Simulation summary

When rhombohedral ordered Mg2.5Cd0.5Bi2 (space group R3m) is calculated with r2SCAN meta-GGA, the calculated density is 6.11 g/cm^3 and the N(EF) is 0.087 per eV per atom.
When CaCoSi2O6 pyroxene is calculated with r²SCAN+rVV10, the calculated density is 3.81 g/cm^3, the energy relative to competing phases is 3 meV/atom and the cohesive energy Ec is 6.21 eV atom⁻¹.
We ran r2SCAN meta-GGA on Bi2CoCrO6 (space group R3) and found that its cell volume per atom is 12 Å³ per atom.
We ran DFT (PBE) on KIF2 (space group R-3m) and found that its cell volume per atom is 28 Å³ per atom.
When rhombohedral lithium iron(III) phosphate is calculated with r²SCAN+U, the cell volume per atom is 11 Å³ per atom. As measured, it has a volume of 11.19 Å³/atom (diffraction).
We ran r2SCAN meta-GGA on tetragonal ZrVSi (space group P4/nmm) and found that its shear modulus G is 78.2 GPa and its elastic modulus (E) is 202 GPa.
We ran r²SCAN+U on trigonal Cs2Co2O5 (space group P321) and found that its cell volume per atom is 24 Å³ per atom.
When orthorhombic LaAl (space group Cmcm) is calculated with the RPA on formation and cohesion (on PBEsol's orbitals), the E_f (RPA) is -0.44 eV atom⁻¹.
When K2NaCoF6 (space group Fm-3m) is calculated with r²SCAN+rVV10, the cell volume per atom is 13 Å³ per atom.
When K2NaP (space group P63/mmc) is calculated with r²SCAN+rVV10, the cell volume per atom is 30 Å³ per atom.
When tetragonal BaMn2ThO6 (space group P4/mmm) is calculated with r2SCAN meta-GGA, the ΔEf is -2.9 eV atom⁻¹.
When ZnPdO3 (space group R-3) is calculated with vdW-DF-cx, the ΔEf is -0.9 eV atom⁻¹.
We ran HSE06 hybrid DFT on monoclinic Li2ZnTiO4 (space group P2/m) and found that its computed direct band gap is 3.46 eV, its calculated density is 4.34 g/cm^3 and its energy relative to competing phases is 87 meV/atom.
When LiSbO3 (space group C2/m) is calculated with HSE06 hybrid DFT, the computed direct band gap is 5.00 eV, the calculated density is 4.94 g/cm^3 and the energy relative to competing phases is 50 meV/atom.
We ran r2SCAN meta-GGA on Ga12O17 (space group P63/mmc) and found that its calculated density is 5.31 g/cm^3, its energy relative to competing phases is 66 meV/atom and its cohesive energy Ec is 4.81 eV atom⁻¹.
We ran r²SCAN+U on TbCrO4 (space group P21/c) and found that its calculated density is 6.19 g/cm^3 and its energy relative to competing phases is 53 meV/atom.
When Ti4C2N (space group P2/c) (ion: Cu, by: interstitial) is calculated with the learned potential PET-MAD (on structures that it relaxed and DFT didn't), the migration energy of interstitial copper from a machine-learned potential is 1.73 eV.
We ran r²SCAN+U+rVV10 on trigonal Mn2TiBr6 (space group P-31m) and found that its cell volume per atom is 27 Å³ per atom.
When V5Ge3 (space group I4/mcm) is calculated with r2SCAN meta-GGA, the net magnetic moment μ is 0.0 Bohr magnetons per atom.
We ran r2SCAN meta-GGA on monoclinic CaNi2PtO6 (space group C2) and found that its largest site-resolved magnetic moment is 1.60 μ_B, its magnetization is 0.00 T and its energetic preference for ferromagnetism over the lowest-lying alternative ordering is -3.8 meV per magnetic atom.
When Sr2Cr(BO3)2 (space group C2/m) is calculated with r²SCAN+rVV10, the energetic preference for ferromagnetism over the lowest-lying alternative ordering is -4 meV per magnetic atom.
We ran HSE06 hybrid DFT on trigonal NaBeAlP2 (space group P3m1) and found that its computed direct band gap is 3.45 eV, its calculated density is 2.24 g/cm^3 and its energy relative to competing phases is 10 meV/atom.
We ran DFT (PBE) on Cs3MoO3 (space group R-3) (compare: mixture) and found that its DFT-PBE atomic volume is 27.02 Å³ per atom and its PBE formation energy is -1.515 eV atom⁻¹.
When trigonal cesium hexafluorozirconate (space group P-3m1) (element: Cs) is calculated with r²SCAN, with a core hole, the site-averaged cesium 3d5/2 XPS binding energy calculated with a core hole is 720.90 eV and the site-to-site spread in Cs 3d5/2 binding energy (max − min) is 0.00 eV.